DFT results

Ba2MnTeO6 (Fm-3m), (001) biaxial strain, ε = -0.75%
functional: MACE-MPA-0 (machine-learned potential)
remark: not the ground state
volume: 14.4 Å^3/atom
measured: unstrained Ba2MnTeO6 (Fm-3m): volume 13.84 Å³/atom (100 K, diffraction)

zinc-blende gallium monophosphide (F-43m)
functional: PET-MAD-S 1.6 (machine-learned potential)
volume: 20.2 Å^3/atom
measured: volume 20.24 Å³/atom (diffraction)

Ge (Cmcm)
functional: HSE06
volume: 24.8 Å^3/atom
measured: Ge (Fd-3m): volume 22.63 Å³/atom (298 K, diffraction)

cubic aluminum monophosphide
functional: r²SCAN
volume: 20.5 Å^3/atom

HfSSe (P-3m1)
functional: HSE06+D3(BJ)
volume: 22.4 Å^3/atom

FeCoSi2 (P4/mmm)
functional: HSE06
volume: 10.3 Å^3/atom

NbNi2 (Immm), (001) biaxial strain, ε = +3.6%
functional: r2SCAN+rVV10
volume: 13.3 Å^3/atom

Co6ZnGaSn4 (P6/mmm)
functional: r²SCAN
remark: doubtful
volume: 16.4 Å^3/atom

BeInAlSe3S (P1)
functional: r²SCAN
volume: 23.4 Å^3/atom

CuTaO3 (R-3c)
functional: HSE06
volume: 11.0 Å^3/atom

LaIn2 (Fd-3m)
functional: AM05
volume: 26.3 Å^3/atom

Ba2CaSeO6 (Fm-3m)
functional: PBE0
volume: 13.7 Å^3/atom

AlGaSSe2 (Cm)
functional: rVV10
volume: 22.8 Å^3/atom

TaVN2 (P-6)
functional: LDA
volume: 10.2 Å^3/atom

WTe3Se8 (R-3m), at 4 GPa
functional: rVV10
volume: 25.7 Å^3/atom

Cu2ZnSnSe4 (I-42m)
functional: r²SCAN
volume: 23.1 Å^3/atom
measured: volume 22.93 Å³/atom (diffraction)

Sr3La4O9 (R32)
functional: PBEsol
volume: 18.2 Å^3/atom

ScZr3N4 (Cmmm)
functional: PBEsol
volume: 11.6 Å^3/atom

SnSiGe2 (P-4m2)
functional: GFN1-xTB (tight binding)
volume: 25.2 Å^3/atom

CdSnZn2Te4 (I-4), -0.75% uniaxial deformation along [001]
functional: r²SCAN
volume: 34.0 Å^3/atom

PdAgZn (I4mm)
functional: r2SCAN+rVV10
volume: 14.9 Å^3/atom

Si7C (I-42m), at 5 GPa
functional: MEAM (force field)
volume: 16.8 Å^3/atom

V3N (P6322)
functional: HSE06
volume: 11.1 Å^3/atom

SbS2 (C2/m), (001) biaxial strain, ε = +0.5%
functional: SCAN+rVV10
volume: 23.4 Å^3/atom